| crystal | space group | case | functional | remark | calculated band gap [eV] | experiment |
|---|---|---|---|---|---|---|
| IrNb3 | Pm-3n, #223 | -0.5% equibiaxial strain in (001) | r2SCAN | - | 0.00 | unstrained IrNb3 (Pm-3n): band gap 0 eV (a metal, no gap) |
| AuV4 | I4/m, #87 | cell parameters taken from Ta4Au | PBEsol | - | 0.00 | - |
| wurtzite Si0.5Ge0.5 | P63mc, #186 | 2 GPa | r²SCANh | - | 1.06 | Si0.5Ge0.5 (alloy, amorphous): optical gap 1.45 eV (film, hydrogenated a-Si,Ge:H, about 50 at.% Ge, glow discharge, Tauc plot) |
| CuPt-ordered Ga0.5Al0.5As | R3m, #160 | 2 GPa | DD-RSH-CAM | - | 1.94 | - |
| In4N3P | P-43m, #215 | - | r2SCAN | - | 0.00 | - |
| copper chromium diselenide | R3m, #160 | 10 GPa | HSE06 | doubtful | 0.59 | - |
| ordered Cd0.5Zn0.5S0.875Se0.125 | P3m1, #156 | cell parameters taken from Mg4Zn4S7Se | HSE06 | - | 1.93 | - |
| MgNY3 | Pm-3m, #221 | +1.5% equibiaxial strain in (001) | HSE06 | - | 0.00 | - |
| IrScSi | P-62m, #189 | - | HSE06 | - | 0.00 | - |
| Al4P3As | R-3m | - | HSE12s | - | 0.00 | - |
| chalcopyrite copper aluminium disulphide | - | +1% uniaxial strain parallel to [001] | PBEsol+D3(BJ)+U | - | 2.45 | unstrained CuAlS2 (I-42d): band gap 3.49 eV (300 K, optical) |
| tetragonal SiS2 | I-42d | - | DD-r²SCANH | - | 4.73 | - |